formula, space group, system, expt., functional, remark, result
trigonal In4P2NSb, P3m1, -, -, optB88-vdW, -, volume per atom 26 Å³ per atom
orthorhombic strontium palladium platinum oxide (SrPdPt2O6), Cmmm, "+4.5% biaxial strain in the (100) plane, other dimensions held", -, PBEsol, -, softest optical mode frequency at q = 0 (negative if unstable) 100.0 cm-1
GeBi4Te7, P-3m1, -1.6% uniaxial strain along [11-20], "unstrained GeBi4Te7 (P-3m1): band gap 0.21 eV (powder, temperature dependence of resistivity in the intrinsic region)", evGW0@PBEsol, -, calculated electronic band gap 0.8 eV
tetragonal yttrium scandium indium nitride (YScIn2N4), I-4m2, -, -, HSE06, -, calculated E_g^dir 2.324 eV
monoclinic cesium rubidium thallium chloride (CsRb2TlCl4), P2/m, -, -, r²SCAN, -, m_e* 0.70 m_0
orthorhombic scandium gallium arsenide (Sc4GaAs5), Imm2, on the lattice of In4GaAs5, -, PBEsol, -, softest optical mode frequency at q = 0 (negative if unstable) 30.89 cm-1
tetragonal C3Si2, I41/amd, -, -, optB88-vdW, -, ΔH_f 0.7 eV per atom
ZrO2, P42/nmc, -1% biaxial strain in the (100) plane, "unstrained ZrO2 (tetragonal, P42/nmc): a = 3.601, c = 5.179 Å, density 6045 kg/m³", r²SCAN, -, unit cell dimension c 5.173 Å; D_calc 6.106 g/cm3; average nearest-neighbor distance 2.076 Å; min. Zr–1NN distance 2.071 Å; d_max from Zr to its first coordination shell 2.088 Å; out-of-plane strain normal to (100) 0.783 %
tetragonal TaAgAl intermetallic, I4mm, on the lattice of TaPtAl, -, SOGGA, -, "average DOS within approximately ±0.2 eV of the Fermi level 0.446 states/eV per atom; average Fermi velocity 4.525 10⁵ m/s; unscreened plasma energy averaged over polarisation directions 4.255 eV; intraband plasma energy for polarisation parallel to the basal plane 4.764 eV; Drude plasma energy ħω_p along the c axis 2.988 eV; bulk resistivity × MFP, directional mean 13.87 10⁻¹⁶ Ω m²"
SrCuIn2Ge, I4mm, on the lattice of SrAuIn2Ge, -, PET-MAD-S 1.6 (machine-learned potential), without LO-TO splitting, ω_max(Γ) 180 cm-1
tetragonal calcium nickel copper silicide (CaNiCuSi2), I-4m2, -, -, PBEsol, -, average DOS within approximately ±0.2 eV of the Fermi level 0.493 states/eV per atom; Voigt–Reuss–Hill shear modulus 57.61 GPa; Young's modulus (Voigt–Reuss–Hill average) 147.4 GPa; elastic modulus C11 192.5 GPa; elastic modulus C12 49.43 GPa; elastic modulus C13 83.38 GPa
H2HgNCl, Pmma, -, -, HSE06+D3, -, calculated E_g^dir 3.974 eV
hexagonal rubidium scandium sulfide (RbScS2), P63/mmc, on the lattice of CsScS2, -, HSE06, -, calculated electronic band gap 2.8 eV
B2BrI5, Pm, -, -, optB88-vdW, without LO-TO splitting, ω_max(Γ) 718 cm-1
Bi3S3O2, I4/mmm, "+3% uniaxial strain along [100], other dimensions held", -, r2SCAN+D3(BJ)-ATM, -, "strain energy E_s 8.211 meV/atom; σ (uniaxial, tension positive) 4.151 GPa"
tetragonal zirconium nickel silicide (ZrNi2Si2), I4/mmm, -0.75% uniaxial strain along [001], -, HSE06, -, "average DOS within approximately ±0.2 eV of the Fermi level 0.351 states/eV per atom; strain energy E_s 0.284 meV/atom; σ (uniaxial, tension positive) -1.142 GPa"